Calculated properties

## tetragonal AgNaZnSiTe4 (I-4), keeping the AgCuZnSiTe4 lattice
PET-MAD-S 1.6 (machine-learned potential) results
c11: 66.64 GPa
c12: 52.82 GPa
c13: 57.56 GPa
c33: 73.84 GPa
c44: -55.56 GPa

## triclinic C10H4N2S2 (P-1)
DD-r²SCANH results
calculated bandgap energy: 3.7 eV

## orthorhombic IrGe (Pnma), at p = 12 GPa
WC results
electronic DOS in a window of about ±0.2 eV centered on the Fermi energy: 0.509 states/eV per atom

## ZnWO4 (P1)
PET-OMAD-S (machine-learned potential) results
cell volume per atom: 11 Å^3/atom
expt.: ZnWO4 (P2/c): volume = 11.07 Å³/atom (293 K, diffraction)